With vdW-DF3-opt1, we obtain for CaIrRuGe2 in I-4m2, tetragonal a V/N of 17.8 Å³ per atom.
Calculations on Hg3Te2Cl2 in I213, cubic with PBEsol+D3 yield a V/N of 24.5 Å³ per atom. Experiment gives it a volume of 29.01 Å³/atom (diffraction).
Calculations on LaY3 in P-6m2, hexagonal with DFT-PBEsol yield a V/N of 32.2 Å³ per atom.
Calculations on ScZn2SbS6 in R3, rhombohedral with DFT-PBEsol yield a V/N of 19.6 Å³ per atom.
With PET-OMAD-S (machine-learned potential), we obtain for Y2RhAuAl4 in Amm2 a V/N of 18.6 Å³ per atom.
Calculations on MgCd3SeTe3 in P3m1 (-1.5% uniaxial strain along [11-20]) with PET-MAD-S 1.6 (machine-learned potential) yield a V/N of 33.1 Å³ per atom.
With DFT-r2SCAN, we obtain for TiTaSi2 in Immm a V/N of 15.0 Å³ per atom.
Calculations on Fr2Au2SeS in Amm2, orthorhombic with DFT-PBEsol yield a V/N of 35.5 Å³ per atom.
Calculations on Ca2MgY in P4mm with TPSS yield a V/N of 34.2 Å³ per atom.
With DFT-PBEsol, we obtain for Sc3Au2Zn in P4/mmm, tetragonal a V/N of 18.6 Å³ per atom.
With DFT-PBEsol, we obtain for WMnAl in I4mm, tetragonal a V/N of 13.3 Å³ per atom.
Calculations on WRu2Cu in Cmcm with DFT-PBEsol yield a V/N of 13.4 Å³ per atom.
Calculations on Sc2InGaN4 in R3m, rhombohedral with r2SCAN+rVV10 yield a V/N of 11.1 Å³ per atom.
With OFR2, we obtain for 10H-SiC in P3m1 (at 16 GPa) a V/N of 9.8 Å³ per atom. Measurements on SiC (P3m1) at ambient pressure find a volume of 10.34 Å³/atom (diffraction).
With PET-OMAD-S (machine-learned potential), we obtain for Ta3N5 in Cmcm, orthorhombic (+2.25% (010) biaxial strain) a V/N of 13.0 Å³ per atom. Experimentally, unstrained Ta3N5 (Cmcm) has a volume of 12.82 Å³/atom (diffraction).
With DFT-r2SCAN, we obtain for CsRbLi4F6 in Cmmm, orthorhombic a V/N of 12.8 Å³ per atom.